{"compound": "BaSi2", "space_group": "P6/mmm", "system": "neutral silicon vacancy defect, 36 atoms per supercell", "method": "PBE", "density of states within about 0.4 eV of the Fermi energy [states/eV per atom]": 0.485}
{"compound": "wurtzite CdO", "space_group": "P63mc", "system": "(11-20) surface, 5.5 Å film", "method": "r²SCAN", "mean nearest-neighbour distance [Å]": 2.142, "extent of the slab's atomic coordinates along the surface normal [Å]": 3.689, "shortest interatomic distance d_min [Å]": 2.117}
{"compound": "As2Te3", "system": "neutral tellurium vacancy defect (site 2 of 2) in a sheet, 30 atoms per supercell", "method": "r²SCAN", "E_vac − E_CBM [eV]": 3.8}
{"compound": "ZrTiSi2", "space_group": "Pmn21", "system": "(100) surface, 5.5 Å film", "method": "r2SCAN+SOC", "theoretical electronic band gap [eV]": 0.0}
{"compound": "C2N2Nb3Ta", "space_group": "Pm", "system": "boron atom occupying a carbon lattice site (next to 4 Nb and 2 Ta), doped with 25% boron", "method": "PBEsol", "density of states within about 0.4 eV of the Fermi energy [states/eV per atom]": 0.571}
{"compound": "orthorhombic GeS", "space_group": "Pnma", "system": "sheet, 1 layer", "method": "rVV10", "VBM depth below vacuum [eV]": 5.1, "measured": "GeS (orthorhombic (GeS-type, Pnma)): ionisation energy = 5.7 eV (photoemission)"}
{"compound": "NbP2Ta", "space_group": "Imm2", "system": "neutral tantalum-on-niobium antisite defect, 36-atom simulation cell, with respect to the elemental phases", "method": "PBE", "remark": "doubtful: it includes the strain energy of another functional's geometry", "defect formation enthalpy ΔHf [eV]": 0.2}
{"compound": "C5Hf3W3", "space_group": "Cm", "system": "neutral carbon vacancy defect (site 2 of 3), 33-atom simulation cell, with respect to the elemental phases", "method": "MACE-MPA-0 (machine-learned potential)", "defect formation enthalpy ΔHf [eV]": 1.2}
{"compound": "BiGe4Sb3Se10", "space_group": "Pm", "method": "PBEsol", "mixing energy relative to Ge2Sb2Se5 and Ge2Bi2Se5 in the Cm structure [meV/atom]": 1.453}
{"compound": "alpha-Ge3N4", "system": "neutral nitrogen vacancy defect (site 2 of 4), 28 atoms per supercell", "method": "BLYP", "remark": "doubtful", "net spin magnetic moment per cell [μB]": 0.484, "highest spin magnetic moment among all atomic sites [μB]": 0.085}
{"compound": "211 MAX phase AlCNb2", "system": "(10-10) facet, 13.5 Å thick", "method": "r²SCAN", "work function Φ [eV]": 4.0}
{"compound": "CdMgO6Sn2", "space_group": "R3", "system": "neutral native magnesium interstitial, 40-atom simulation cell, with respect to the elemental phases", "method": "LDA", "remark": "doubtful: it includes the strain energy of another functional's geometry", "defect formation enthalpy ΔHf [eV]": -0.1}